Calculated properties

yttrium orthoaluminate (Cmcm) by r2SCAN shifted to the HSE06 gap → RI (long-wavelength limit) 1.77, optical permittivity ε_opt 3.15, n at 589 nm 1.80, double refraction at long wavelengths 0.007, birefringence at 589 nm 0.007, Abbe no. 53 [measured: YAlO3 (Pnma): refractive index 1.97 (mean index), size of the birefringence 0.017 (single crystal, at 589 nm); YAlO3 (orthorhombic distorted perovskite (Pbnm), Pnma): electronic permittivity 3.625 (single crystal, along b, 300 K, spectroscopic ellipsometry)]
CaInNi (Pnma) by r²SCAN → visible transmittance T_vis at a film thickness of 10 nm 27 %, hyperbolic bandwidth 0.00 eV, interband ε_2 averaged over 800–2500 nm 35
Ca₉Fe₂N₈ (C2/m) by r²SCAN → ratio of bulk modulus to shear modulus 1.60, longitudinal wave velocity 5.94 km s⁻¹, shear-wave speed c_s 3.47 km s⁻¹, average sound velocity 3.84 km s⁻¹, Debye temperature 444 K, κ_min 1.1 W/(m K)
CuSb₂Sr₆ (P-62m) by r2SCAN+rVV10 → formation energy per atom -0.6 eV/atom
AgTe (Pnma) by r2SCAN+rVV10 → minimum Ag–Te interatomic distance 2.80 Å
BiMg₂Sn (Cmcm) by HSE → calculated bandgap 0.0 eV
C₂Cr₂Mn₃ (C2/c) by r²SCAN → formation energy per atom 0.0 eV/atom
BaMnS₃Sr (Pnma) by r²SCAN → ⟨μ_spin(Mn)⟩ including induced moments 4.92 μ_B
F₉Li₂MoTl₃ (P-3m1) by r2SCAN+U → minimum Li–F interatomic distance 1.93 Å, minimum Mo–F interatomic distance 1.97 Å, minimum Tl–F interatomic distance 2.70 Å
CaF₈SrZn₂ (I-4) by r2SCAN shifted to the HSE06 gap → optical absorption edge at 1 μm⁻¹ (direct transitions only) 7.78 eV, calculated excess of the optical onset over the energy gap 0.19 eV, optical absorption edge at 10 μm⁻¹ (direct transitions only) 8.54 eV, α_direct at λ = 589 nm 0.00 per μm, limiting efficiency of a 0.5-micrometre-thick solar cell based on the direct absorption spectrum 0.0 %
Br₇IrTe₇ (P-1) by r2SCAN+rVV10 → number of 5d electrons per iridium atom in filled states 8.1, DOS-weighted average of E − E_VBM over occupied Ir 5d states -2.59 eV, number of 5s electrons per tellurium atom in filled states 1.9, DOS-weighted average of E − E_VBM over occupied Te 5s states -11.11 eV, number of 5p electrons per tellurium atom in filled states 3.7, DOS-weighted average of E − E_VBM over occupied Te 5p states -3.32 eV
C10H20CuN2O6 (P21/c) by r2SCAN+rVV10 → DOS effective mass m_d* of the conduction band 13 m0, N_c at 300 K 1.1e+21 per cm³, energy of the next same-spin conduction band above the lowest conduction band 0.00 eV, E_CBM(opposite spin) − E_CBM 2.35 eV, m*_DOS,h 12 m0, valence band effective density of states N_v at 300 K 1e+21 per cm³
CaFeO₆Te (P312) by r2SCAN+U shifted to the HSE06 gap → RI (long-wavelength limit) 2.18, optical permittivity ε_opt 4.76, n at 589 nm 2.05, double refraction at long wavelengths 0.439, birefringence at 589 nm 1.877, optical absorption edge at 1 μm⁻¹ (direct transitions only) 1.77 eV
Li2CaNiH8 (P-3m1) by HSE → calculated bandgap 0.7 eV
AsLa₄S₃ (I4/mmm) by r2SCAN+rVV10 → number of 5d electrons per lanthanum atom in filled states 2.0, number of 4f electrons per lanthanum atom in filled states 0.2, lanthanum 4f band centre (filled states only, Fermi level at zero) -2.43 eV, number of 4s electrons per arsenic atom in filled states 1.4, arsenic 4s band centre (filled states only, Fermi level at zero) -10.69 eV, number of 4p electrons per arsenic atom in filled states 3.7
cesium antimony bromide (P-3m1) by r2SCAN+rVV10 shifted to the HSE06 gap → calculated excess of the optical onset over the energy gap 0.05 eV, optical absorption edge at 10 μm⁻¹ (direct transitions only) 2.74 eV, α_direct at λ = 589 nm 0.00 per μm, limiting efficiency of a 0.5-micrometre-thick solar cell based on the direct absorption spectrum 13.3 %
As₂GaLiNa₂ (Cmce) by r²SCAN → effective mass of electrons 0.18 m0
Rb2NaRh3F12 (R-3m) by r²SCAN → ab-plane effective electron mass 3.2 m0
Al₂GeY (P4/mmm) by r²SCAN → calculated bandgap 0.0 eV
tetragonal CoSe (P4/nmm) by HSE → smallest eigenvalue of the electron effective-mass tensor 1.2 m0, electron effective mass along the heaviest direction 4.4 m0, DOS effective mass m_d* of the conduction band 2.8 m0, N_c at 300 K 1.2e+20 per cm³, valence-band hole effective mass 0.25 m0, smallest eigenvalue of the hole effective mass tensor 0.22 m0
Rb2Li2BaF7 (I4/mmm) by r²SCAN → net spin moment 0.1 μB/atom
RhGe2Te2Se2 (C2/m) by r2SCAN+rVV10 → real part of the dielectric function at 633 nm 11, ε″(633 nm) 21
C16H30N4O2S2 (P-1) by r2SCAN+rVV10 → DOS effective mass m_d* of the conduction band 3.4 m0, N_c at 300 K 1.6e+20 per cm³, energy offset of the second conduction band from the first 0.02 eV, valence-band hole effective mass 11 m0, m*_DOS,h 12 m0, valence band effective density of states N_v at 300 K 1.1e+21 per cm³
TlPbGaS3 (Cmcm) by r2SCAN+rVV10 → E_above_hull 94 meV/atom, cohesive energy of the solid 3.60 eV/atom, ρ_calc 6.01 g/cm3, formation energy E_f calculated with spin–orbit coupling (SOC) -0.576 eV/atom